Within r²SCAN, Br6GeScTl (#149) is found to have a ρ_calc of 4.276 g/cm^3, an average nearest-neighbor distance ⟨dNN⟩ of 2.749 angstrom, a unit cell dimension a of 7.085 angstrom, a unit-cell parameter c of 7.160 angstrom and an average distance from the Br site to its 2 nearest neighbors of 2.729 angstrom.
Within HSE, LiC (Immm) is found to have a ρ_calc of 1.357 g/cm^3, an average nearest-neighbor distance ⟨dNN⟩ of 1.718 angstrom, a unit cell dimension a of 3.611 angstrom, a unit cell dimension b of 4.808 angstrom, a unit-cell parameter c of 5.342 angstrom and an average distance from the Li site to its 6 nearest neighbors of 2.308 angstrom. As measured, LiC (Immm) has a density of 1.3 g/cm³ (orthorhombic) and a = 3.656, b = 4.834, c = 5.442 Å (single crystal, powder X-ray diffraction, on the paper's own axes).
Within r²SCAN, AgAuGa4In2La2 (#5) is found to have a ρ_calc of 8.169 g/cm^3, an average nearest-neighbor distance ⟨dNN⟩ of 2.726 angstrom, a unit cell dimension a of 6.235 angstrom, a unit cell dimension b of 11.35 angstrom, a unit-cell parameter c of 6.272 angstrom and an interaxial angle β in the conventional cell of 90.98 deg.
Within r²SCAN, Cu2MgSe3SnTe (#8) is found to have a ρ_calc of 5.182 g/cm^3, an average nearest-neighbor distance ⟨dNN⟩ of 2.485 angstrom, a unit cell dimension a of 8.369 angstrom, a unit cell dimension b of 8.342 angstrom, a unit-cell parameter c of 7.149 angstrom and an interaxial angle β in the conventional cell of 125.4 deg.
BePbZnCdS4 (I-4) was studied in HSE, where its ρ_calc equals 4.873 g/cm^3, its average nearest-neighbor distance ⟨dNN⟩ equals 2.296 angstrom, its unit cell dimension a equals 5.936 angstrom, its unit-cell parameter c equals 10.10 angstrom, its average distance between Zn and its 4 nearest neighbours equals 2.374 angstrom and its average distance between Cd and its 4 nearest neighbours equals 2.571 angstrom.
Within r²SCAN, AlAs6In5 (#115) is found to have a ρ_calc of 5.295 g/cm^3, an average nearest-neighbor distance ⟨dNN⟩ of 2.601 angstrom, a unit cell dimension a of 4.267 angstrom, a unit-cell parameter c of 18.10 angstrom and an average distance from the As site to its 4 nearest neighbors of 2.614 angstrom.
GaNiTi (#107) was studied in r²SCAN, where its ρ_calc equals 7.205 g/cm^3, its average nearest-neighbor distance ⟨dNN⟩ equals 2.521 angstrom, its unit cell dimension a equals 2.897 angstrom, its unit-cell parameter c equals 9.680 angstrom and its average distance from the Ti site to its 14 nearest neighbors equals 2.803 angstrom.
Within r²SCAN, C15 Co2Zr (+1.6% [001] uniaxial strain) is found to have a ρ_calc of 8.628 g/cm^3, an average nearest-neighbor distance ⟨dNN⟩ of 2.547 angstrom, a shortest Co–neighbor distance in the first coordination shell of 2.406 angstrom, a maximum first-shell Co–neighbour separation r_max of 2.432 angstrom and an average lateral strain of -0.502 %. In experiments on unstrained Co2Zr (Fd-3m), the density is 8.46 g/cm³.